SnGeSi4 (space group P3m1) / PBE / elastic Debye temperature: 424.9 K
ordered GaP0.5As0.5 (space group P3m1) / PBEsol / elastic Debye temperature: 375.0 K
Ge13C3 (space group Cm) / PET-OMat-S (machine-learned potential) / elastic Debye temperature: 370.6 K
CuMnSeTe (space group Cm) / MACE-MPA-0 (machine-learned potential) / elastic Debye temperature: 163.3 K
ordered Sn0.125Ge0.125Si0.75 (space group R3m) / LDA / elastic Debye temperature: 478.5 K
mercuric oxide (space group P63mc) / PBE / elastic Debye temperature: 112.3 K
w-boron nitride (space group P63mc) / PBEsol / elastic Debye temperature: 1908 K; vs measured: Debye temperature = 1400 K (wurtzite, 300 K)
ordered In0.75Sc0.25N (space group Pm), using the In3AlN4 cell parameters / PBEsol / elastic Debye temperature: 354.4 K
ordered In0.5Al0.5As (space group P3m1) / PBE / elastic Debye temperature: 288.1 K
Ag2In2SeS3 (space group C2) / PBEsol / elastic Debye temperature: 200.3 K
rock-salt gallium arsenide / PET-OMat-S (machine-learned potential) / elastic Debye temperature: 218.5 K; vs measured: GaAs (F-43m): Debye temperature = 344 K (0 K)
In8P3As2Sb3 (space group Pm) / SevenNet-0 (machine-learned potential) / elastic Debye temperature: 174.4 K
NaAgBr2 (space group P4/mmm) / BLYP / elastic Debye temperature: 161.5 K
ScAlO3 (space group R32), R32 order with 88% unlike pairs / MACE-MPA-0 (machine-learned potential) / elastic Debye temperature: 740.8 K
wurtzite magnesium sulfide (space group P63mc), input structure: wurtzite (B4) / MACE-MPA-0 (machine-learned potential) / elastic Debye temperature: 362.2 K
ordered Sn0.1Si0.4Ge0.5 (space group Cm) / PET-OMat-S (machine-learned potential) / elastic Debye temperature: 373.7 K
ordered AlP0.75As0.25 (space group Amm2) / GFN1-xTB (tight binding) / elastic Debye temperature: 437.0 K
cinnabar-type cadmium telluride / bond-order (force field) / elastic Debye temperature: 152.5 K; vs measured: CdTe (F-43m): Debye temperature = 158 K (from elastic constants, from measured elastic constants)
WTeO6 (space group P4mm) / SevenNet-l3i5 (machine-learned potential) / elastic Debye temperature: 588.8 K
Ga6AsSb5 (space group Cm) / PET-MAD-S 1.6 (machine-learned potential) / elastic Debye temperature: 260.9 K
Sn3Ge8C (space group Pm) / GFN1-xTB (tight binding) / elastic Debye temperature: 221.8 K
InGa2As3 (space group Imm2) / PET-OMat-S (machine-learned potential) / elastic Debye temperature: 274.9 K
In2AlSb3 (space group Imm2) / PET-OMat-S (machine-learned potential) / elastic Debye temperature: 204.9 K
fcc cobalt monohydride / PBE / elastic Debye temperature: 680.1 K